| formula | symmetry | case | theory | remark | result | measured |
|---|---|---|---|---|---|---|
| YGaAl2N4 | #25 | uniaxially strained by +3.6% along [010] | DFT (r2SCAN) | - | lattice constant a 3.286 Å; lattice constant b 6.900 Å; lattice constant c 4.351 Å; density 4.521 g/cm³; mean distance to the nearest neighbour 1.965 Å; shortest distance from Al to its first shell of neighbours 1.906 Å | - |
| TaRu | #65 | - | DFT (r2SCAN) | - | lattice constant a 6.123 Å; lattice constant b 6.787 Å; lattice constant c 3.029 Å; density 14.88 g/cm³; mean distance to the nearest neighbour 2.703 Å; mean distance from Ta to its 14 nearest neighbours 2.925 Å | TaRu (L1_0, P4/mmm): density = 14.83 g/cm³ |
| HgCd4SeTe4 | #160 | (0001) biaxial strain, ε = -0.75% | DFT (r2SCAN) | - | lattice constant a 4.549 Å; lattice constant c 56.37 Å; density 6.114 g/cm³; mean distance to the nearest neighbour 2.775 Å; shortest distance from Te to its first shell of neighbours 2.813 Å; longest distance from Te to its first shell of neighbours 2.842 Å | - |
| HfNb2Mn | #71 | - | DFT (r2SCAN) | - | lattice constant a 3.204 Å; lattice constant b 4.488 Å; lattice constant c 9.397 Å; density 10.30 g/cm³; mean distance to the nearest neighbour 2.709 Å | - |
| BaSrAg2As2 | #164 | - | hybrid DFT (HSE06) | - | lattice constant a 4.593 Å; lattice constant c 8.686 Å; density 6.178 g/cm³; mean distance to the nearest neighbour 2.904 Å; mean distance from As to its 3 nearest neighbours 2.653 Å | - |
| cesium nitrite | #8 | - | DFT (r2SCAN) | doubtful: two programs disagree under PBEsol | lattice constant a 7.529 Å | - |
| Ag2TlBiCl6 | #146 | - | DFT (r2SCAN) | - | lattice constant a 7.156 Å; lattice constant c 19.18 Å; density 4.930 g/cm³; mean distance to the nearest neighbour 2.733 Å; shortest distance from Cl to its first shell of neighbours 2.673 Å; longest distance from Cl to its first shell of neighbours 3.155 Å | - |
| FrAgF5 | #12 | (010) biaxial strain, ε = +1% | DFT (r2SCAN) | - | lattice constant a 11.34 Å; lattice constant b 4.209 Å; lattice constant c 7.100 Å; density 5.340 g/cm³; mean distance to the nearest neighbour 2.136 Å; shortest distance from F to its first shell of neighbours 1.909 Å | - |
| scandium(III) sulfide | #167 | - | DFT (r2SCAN) | - | lattice constant a 6.453 Å; lattice constant c 17.62 Å; density 2.918 g/cm³; mean distance to the nearest neighbour 2.555 Å; shortest distance from S to its first shell of neighbours 2.555 Å; longest distance from S to its first shell of neighbours 2.617 Å | Sc2S3 (orthorhombic, Fddd): density = 2.91 g/cm³ (298 K) |
| Ca2Zn2In | #71 | - | DFT (r2SCAN) | - | lattice constant a 4.549 Å; lattice constant b 5.647 Å; lattice constant c 9.401 Å; density 4.479 g/cm³; mean distance to the nearest neighbour 2.839 Å | - |
| Ag2HgSiSe4 | #121 | - | DFT (r2SCAN) | - | lattice constant a 5.862 Å; lattice constant c 12.04 Å; density 6.100 g/cm³; mean distance to the nearest neighbour 2.433 Å; shortest distance from Se to its first shell of neighbours 2.294 Å; longest distance from Se to its first shell of neighbours 2.714 Å | - |
| ScAlN2 | P-3m1 | - | DFT (r2SCAN) | - | lattice constant a 3.029 Å; lattice constant c 14.87 Å; density 4.213 g/cm³; mean distance to the nearest neighbour 2.132 Å | - |
| δ-Pd2Al3 | P-3m1 | - | DFT (r2SCAN) | - | lattice constant a 4.218 Å; lattice constant c 5.158 Å; density 6.137 g/cm³; mean distance to the nearest neighbour 2.531 Å | a = 4.216, c = 5.166 Å (hexagonal, X-ray diffraction), density = 6.132 g/cm³ (X-ray) |
| NaLiZnTe2 | #156 | - | DFT (r2SCAN) | - | lattice constant a 4.463 Å; lattice constant c 7.610 Å; density 4.434 g/cm³; mean distance to the nearest neighbour 2.768 Å | - |
| Zr2N2Te | P63/mmc | at 5 GPa | DFT (r2SCAN) | - | lattice constant a 3.668 Å; lattice constant c 13.90 Å; density 6.931 g/cm³; mean distance to the nearest neighbour 2.334 Å; shortest distance from Te to its first shell of neighbours 3.053 Å; longest distance from Te to its first shell of neighbours 3.668 Å | - |
| chalcopyrite cadmium tin arsenide | - | uniaxially strained by +2% along [110] | DFT (r2SCAN) | - | lattice constant a 6.205 Å; lattice constant c 11.88 Å; density 5.531 g/cm³; mean distance to the nearest neighbour 2.634 Å; shortest distance from As to its first shell of neighbours 2.625 Å; longest distance from As to its first shell of neighbours 2.677 Å | unstrained CdSnAs2 (chalcopyrite, I-42d): a = 6.093, c = 11.936 Å (300 K), density = 5.72 g/cm³ |
| ZrW2S5Se | #8 | pressure: 1.5 GPa | r²SCAN+rVV10 | - | lattice constant a 13.25 Å; lattice constant b 3.323 Å; lattice constant c 8.451 Å; density 6.590 g/cm³; mean distance to the nearest neighbour 2.450 Å; shortest distance from Zr to its first shell of neighbours 2.459 Å | - |
| Sn2PbGeSe2Te2 | #6 | (001) biaxial strain, ε = -1.6% | r²SCAN+rVV10 | - | lattice constant a 4.598 Å; lattice constant b 4.179 Å; lattice constant c 11.86 Å; density 6.778 g/cm³; mean distance to the nearest neighbour 2.756 Å; shortest distance from Te to its first shell of neighbours 2.711 Å | - |
| Ag2ZnCl4 | #82 | - | DFT (r2SCAN) | - | lattice constant a 5.713 Å; lattice constant c 10.96 Å; density 3.924 g/cm³; mean distance to the nearest neighbour 2.367 Å; mean distance from Ag to its 4 nearest neighbours 2.598 Å | - |
| ScBiO4 | #15 | - | hybrid DFT (HSE06) | - | lattice constant a 7.058 Å; lattice constant b 10.91 Å; lattice constant c 5.060 Å; density 7.364 g/cm³; mean distance to the nearest neighbour 2.057 Å; β of the conventional cell 132.6 ° | - |
| Cs3Au2I | #71 | - | hybrid DFT (HSE06) | - | lattice constant a 5.357 Å; lattice constant b 7.619 Å; lattice constant c 16.11 Å; density 4.645 g/cm³; mean distance to the nearest neighbour 3.750 Å; shortest distance from Cs to its first shell of neighbours 3.728 Å | - |
| hafnium oxide | #29 | (100) biaxial strain, ε = +2% | DFT (r2SCAN) | - | lattice constant a 5.178 Å; lattice constant b 5.131 Å; lattice constant c 5.161 Å; density 10.20 g/cm³; mean distance to the nearest neighbour 2.083 Å; shortest distance from Hf to its first shell of neighbours 2.055 Å | unstrained HfO2 (phase not stated): density = 10.2 g/cm³ |
| Ca2Pt2Sn | #71 | - | DFT (r2SCAN) | - | lattice constant a 4.450 Å; lattice constant b 5.739 Å; lattice constant c 8.844 Å; density 8.661 g/cm³; mean distance to the nearest neighbour 2.842 Å | - |
| ZrMoS2Te2 | #187 | - | r²SCAN+rVV10 | - | lattice constant a 3.555 Å; lattice constant c 13.15 Å; density 5.842 g/cm³; mean distance to the nearest neighbour 2.653 Å | - |
| L10 AuCu | P4/mmm | +1% uniaxial strain along [110] | DFT (r2SCAN) | - | lattice constant a 2.851 Å; lattice constant c 3.577 Å; density 14.88 g/cm³; mean distance to the nearest neighbour 2.688 Å; shortest distance from Au to its first shell of neighbours 2.688 Å; longest distance from Au to its first shell of neighbours 2.851 Å | unstrained AuCu (tetra-auricupride, P4/mmm): density = 15.03 g/cm³; unstrained AuCu (P4/mmm): a = 2.8, c = 3.67 Å (diffraction) |
| AgHg2InSe4 | #121 | (001) biaxial strain, ε = -3% | DFT (r2SCAN) | - | lattice constant a 5.983 Å; lattice constant c 12.66 Å; density 6.885 g/cm³; mean distance to the nearest neighbour 2.624 Å; shortest distance from Ag to its first shell of neighbours 2.624 Å; longest distance from Ag to its first shell of neighbours 2.624 Å | - |
| TaMoSiC3 | #156 | - | DFT (r2SCAN) | - | lattice constant a 3.187 Å; lattice constant c 8.453 Å; density 7.618 g/cm³; mean distance to the nearest neighbour 1.982 Å | - |
| B2 RuTi | Pm-3m | - | DFT-PBEsol | - | lattice constant a 3.044 Å; density 8.771 g/cm³; mean distance to the nearest neighbour 2.636 Å; mean distance from Ru to its 8 nearest neighbours 2.636 Å | a = 3.067 Å (B2) |
| Fr2Mn2BrCl5 | #38 | - | hybrid DFT (HSE06) | not the ground state | lattice constant a 6.383 Å; lattice constant b 7.610 Å; lattice constant c 13.16 Å; density 4.225 g/cm³; mean distance to the nearest neighbour 2.807 Å; mean distance from Mn to its 6 nearest neighbours 2.574 Å | - |
| TiVAl2 | P4/mmm | - | DFT (r2SCAN) | - | lattice constant a 2.735 Å; lattice constant c 8.035 Å; density 4.222 g/cm³; mean distance to the nearest neighbour 2.732 Å | - |
| YGaF6 | #225 | - | hybrid DFT (HSE06) | - | lattice constant a 8.126 Å; density 3.375 g/cm³; mean distance to the nearest neighbour 1.929 Å | - |
| D022 TaPd3 | - | - | DFT (r2SCAN) | - | lattice constant a 3.895 Å; lattice constant c 8.004 Å; density 13.68 g/cm³; mean distance to the nearest neighbour 2.754 Å; shortest distance from Pd to its first shell of neighbours 2.754 Å; longest distance from Pd to its first shell of neighbours 2.792 Å | a = 3.88, c = 7.978 Å (D022) |